Formula, Space group, System, Functional, Remark, Theoretical energy band gap [eV], lab value
ReS3Se3Ti2, Cm, -, HSEsol, -, 0.00, -
thallium hexachlorostannate (Tl2SnCl6), Fm-3m, -1.5% biaxial strain in the (001) plane, HSE06@PBE, -, 3.32, -
AgHg2InS2Se2, Fmm2, -, DFT-PBEsol, doubtful: the gap is so narrow that the bands may be crossed or inverted, 0.02, -
S2Se4TiZr2, P3m1, +1% biaxial strain in the (0001) plane, PBEsol+DMFT, -, 0.00, -
AgAu5, P-62m, -, AM05, -, 0.00, -
AgC4CuN6, Amm2, -1% biaxial strain in the (001) plane, DFT (LDA), -, 2.37, -
hexagonal diplatinum silicide, -, +2.25% shear strain between [0001] and [1-100], SCAN+rVV10, -, 0.00, -
La4Ti3O12, R-3, -, DFT-HSE06, -, 4.53, "band gap 3.9 eV (powder, diffuse reflectance)"
Cd2O8STe, P-4m2, -, DD-PBE0, -, 6.73, -
ClFN2Sr4, R-3m, -, TASK, -, 3.16, -
S5SnTeV2, P3m1, +0.5% biaxial strain in the (0001) plane, HSE06+D3(BJ), -, 0.00, -
Zr2FeGaC, P4/mmm, -, HISS, not the ground state, 0.00, -
Cr3PtAu4, P2/m, +2.4% uniaxial strain along [100], DFT-r2SCAN, -, 0.00, -
AgGa2InSc4, R-3m, at 8 GPa, DFT-r2SCAN, -, 0.00, -
α-nitrogen (N), -, at 2 GPa, HSE12, doubtful: the result may owe much to the strain of another method's geometry, 9.76, "N2 (Pa-3): optical gap 8.5 eV (film, 6 K, VUV absorption)"
CoPd, Pmma, -, vdW-DF, -, 0.00, "Pd0.5Co0.5 (alloy): band gap 0 eV (metallic, no gap)"
Hg2SSe4Zn3, R3m, -, DFT-PBEsol, -, 0.00, -
Au3BiSe4, I-42m, on the lattice of Ag3BiSe4, DFT-r2SCAN, -, 0.00, -
Bi6GeTe10, R-3m, -, rev-vdW-DF2, -, 0.37, -
Al9MoNiTa, R3, at 20 GPa, PBEsol+DMFT, -, 0.00, -
MgNSc2, P63/mmc, "+3% biaxial strain in the (0001) plane, other dimensions held", DFT-HSE06, -, 0.00, -
ClI5K2Na4, C2/m, +2.4% shear strain between [010] and [001], DFT-HSE06, doubtful: the differences between the cells may be largely numerical noise or rounding, 4.51, -
AuBa2KSb2, P-6m2, -, DFT-HSE06, -, 0.00, -
Al3As3InSb, Amm2, -, DFT-HSE06, -, 1.27, -